Calculated properties

Calculations on Pt (I4/mmm) with GGA-PBEsol yield a volume of 15.2 Å³ per atom. Experiment gives Pt (Fm-3m) a volume of 15.08 Å³/atom (diffraction).